First-principles data

[optB86b-vdW] Nb4Hg (space group I4/mmm, no. 139): calculated band gap = 0.00 eV
[DFT (PBEsol)] LiPdH (space group P4/mmm, no. 123): mean atomic volume = 9.7 Å³ per atom
[PBEsol with the coupling to phonons] LiCoTaSe4 (space group R3m, no. 160): Sommerfeld coefficient = 17.48 mJ/(mol K²)
[r2SCAN+rVV10] V2O5 (space group P4/nmm, no. 129): mean atomic volume = 12.4 Å³ per atom [experimental value: V2O5 (Pmmn): volume = 12.80 Å³/atom (292 K, diffraction)]
[DFT (r2SCAN)] Cu3HgTeI3 (space group C2221, no. 20): minimum direct band gap in r2SCAN (starting point of the model) = 1.05 eV
[DFT (r2SCAN)] wurtzite BeO: formation energy = -2.98 eV atom⁻¹ [experimental value: formation enthalpy = -145.7 kcal/mol (bromellite)]
[DFT (r2SCAN)] Ba3Al2Si2 (space group Immm, no. 71): formation energy = -0.46 eV atom⁻¹
[r2SCAN+rVV10] La4Ac2B2N7 (space group C2/m, no. 12): mean atomic volume = 16.2 Å³ per atom